Simulation summary

Task: estimate the PBEsol result for tetragonal Li2MgSiSe4 [I-42m].
Answer: single-crystal elastic constant C33 44.35 GPa, single-crystal elastic constant C44 16.63 GPa, highest Γ-point phonon frequency of the simulation cell 442.1 cm^-1, Poisson's ratio (Hill) 0.331, polycrystalline P-wave velocity 4.082 km/s and transverse acoustic velocity vT in polycrystalline form 2.053 km/s

Task: estimate the r2SCANh result for a neutral Se vacancy in hexagonal ZrSSe [P6_3mc] (24-atom cell) (remark: doubtful: a hybrid seldom loses a moment, so this one has probably kept a false state from its start).
Answer: calculated largest energy gap near the Fermi level 0.892 eV, calculated energy gap between occupied and unoccupied states 0.155 eV, M_tot per cell 0.000 μ_B and largest on-site spin moment 0.037 μ_B
Experiment gives undoped ZrSSe (alloy, P-3m1) a band gap of 1.32 eV (optical absorption).

Q: What does HISS give for a C-for-N substitution in tetragonal PtRhSr2N [P4/mmm] (1 in 6)?
A: The DOS within ~0.4 eV of EF is 0.233 states/eV per atom.

Task: estimate the HSE06 result for monoclinic InCuMgTe3 [Cm].
Answer: enthalpy of formation -0.61 eV per atom

Task: estimate the r2SCAN result for Te substituting for Br (next to 5 Cs and 1 Rb) in Cs3RbBr4 [Cmmm] (1 in 16) (remark: doubtful: two programs disagree under PBEsol).
Answer: largest on-site spin moment 0.790 μ_B

Q: What does HSE06 give for SnGeSi14 [R3m]?
A: The calculated largest energy gap near the Fermi level is 0.322 eV and the calculated energy gap between occupied and unoccupied states is 0.322 eV.

Task: estimate the PBEsol+D3(BJ)-ATM result for the (100) surface of U2SbN2 [I4/mmm] (7.6 Å film).
Answer: calculated band gap 0.00 eV

Task: estimate the SG4 result for monoclinic BiCu4Au8 [C2/m].
Answer: DOS within ~0.4 eV of EF 0.372 states/eV per atom